Calculated properties

- Zr2AgAl2 (P4/mbm), (100) facet, 13.2 Å thick film: vdW-DF3-opt2 (remark: doubtful: it includes the strain energy of another functional's geometry) surface energy 2.0 J/m²
- MoTe2 (P63mc), sheet, 3 layers: HISS calculated band gap 1.5 eV [lab value: MoTe2 (2H, P63/mmc): optical gap = 0.96 eV (few layers, film, 3 layers, 8 K, FTIR transmittance)]
- MgCd2Sn2Se5 (R3m), (11-20) surface, 4.1 Å film: r²SCAN electron affinity 3.4 eV
- Ca5TaN4F2 (Amm2): MS1 (remark: doubtful: a missing or small moment may come from starting with too little spin, or none) density of states within about 0.4 eV of the Fermi level 0.195 states/eV per atom
- YZr2Ga (Cmcm): PET-OMAD-S (machine-learned potential) bulk modulus 69 GPa
- Zr2N2O (I4/mmm), (101) facet, 7.5 Å thick film: HSE electron affinity 2.2 eV
- VPtSe4, 2D form: MS2 (remark: doubtful) ionization potential 5.4 eV
- Ca2Mg6Y (P6/mmm): r2SCAN+SOC (remark: doubtful: it includes the strain energy of another functional's geometry) formation energy 0.0 eV per atom
- Sr5Bi3 (P63/mcm): GGA-PBEsol density of states within about 0.4 eV of the Fermi level 0.324 states/eV per atom
- In3N2P (Imm2), (100) facet, 3.7 Å thick film: HSE calculated smallest direct gap 2.595 eV
- YSi2 (P6/mmm), Ti substituting for Si, 1 in 24: r²SCAN lattice constant a 4.092 Å, lattice constant c 3.986 Å, mean distance from the doped site to its 3 nearest neighbours 2.392 Å, change in volume per atom 0.972 %
- ZrPd6Bi (P4/mmm), Sb substituting for Bi, 1 in 4: vdW-DF2 density of states within about 0.4 eV of the Fermi level 0.441 states/eV per atom
- Y2Rh3Si (P63/mmc), neutral Rh vacancy defect, 36-atom simulation cell: optB86b-vdW density of states within about 0.4 eV of the Fermi level 0.542 states/eV per atom
- Ti3MoIr2 (Cmmm), (010) facet, 13.1 Å thick film: DFT-LDA density of states within about 0.2 eV of the Fermi level 0.805 states/eV per atom
- BaAl2S4 (I422), (100) surface, 7.7 Å film: HSEsol+SOC ionization potential 7.0 eV
- CoCu2Al2 (I4mm): MACE-MPA-0 (machine-learned potential) volume 12 Å³ per atom
- beta-Nb2C (P-31m), Sc substituting for Nb, 1 in 18: r²SCAN substitution energy 0.5 eV
- HfZrTi2N4 (P4mm): TM density of states within about 0.4 eV of the Fermi level 0.393 states/eV per atom
- ScFe6Ge4 (R-3m), (0001) facet, 19.6 Å thick film: vdW-DF2 (remark: not the ground state; doubtful: it includes the strain energy of another functional's geometry) surface energy 1.0 J/m²
- WMo5C3 (Cm), neutral C vacancy (next to 4 Mo and 2 W), 36-atom cell, from the pure elements: GGA-PBEsol formation energy 0.5 eV
- Ga3Al2N2Sb2P (Cm): DFT-LDA calculated band gap 0.0 eV
- TiNiSi2, (100) film, about 11 Å thick (on the ordered crystal's own axes), with Ta for the outermost Ti: HSE work function 4.6 eV
- NaGeP (P63mc), (11-20) facet, 5.4 Å thick film: r2SCAN+rVV10 calculated smallest direct gap 1.516 eV
- PdP2S6 (C2), 2D form, layer count 2: v2-sregTM electron affinity 5.4 eV
- Bi2O2Se (I4/mmm), Te incorporated on the Se sublattice, 1-in-5 replacement: GGA-PBEsol substitution energy 0.5 eV
- La3AlGa4SnO14 (P3): MACE-MPA-0 (machine-learned potential) transverse speed of sound in a polycrystal 2.666 km/s, elastic Debye temperature 374.2 K
- Mg2CdZn3Te6 (P1), In incorporated on the Mg sublattice (site 2 of 2), 1-in-4 replacement: PBEsol+D3(BJ) (remark: doubtful) net spin moment of the cell 0.055 μB, largest spin moment on one atom 0.008 μB
- La3BiO6 (R-3): HSE calculated widest gap near the Fermi level 3.852 eV, calculated gap between filled and empty levels 3.852 eV
- Mg2PdBi (P4/mmm), Li substituting for Mg, 1 in 16: vdW-DF-cx density of states within about 0.4 eV of the Fermi level 0.340 states/eV per atom
- Ba2Y2O5 (C2/m): MACE-MPA-0 (machine-learned potential) shear modulus (Hill average) 38.89 GPa, Young's modulus (Hill average) 102.9 GPa, Poisson's ratio (Hill average) 0.323, longitudinal speed of sound in a polycrystal 5.209 km/s, transverse speed of sound in a polycrystal 2.667 km/s, elastic Debye temperature 339.6 K
- Na2AcSbTe4 (P2/m), Br incorporated on the Te sublattice (next to 1 Ac, 3 Na and 2 Sb), 1-in-16 replacement: r2SCAN+D3(BJ)+SOC (remark: doubtful: it includes the strain energy of another functional's geometry) substitution energy -0.9 eV
- RbBiF6 (R-3), (11-20) facet, 7.8 Å thick film: TM (remark: doubtful: it includes the strain energy of another functional's geometry) surface energy 0.2 J/m²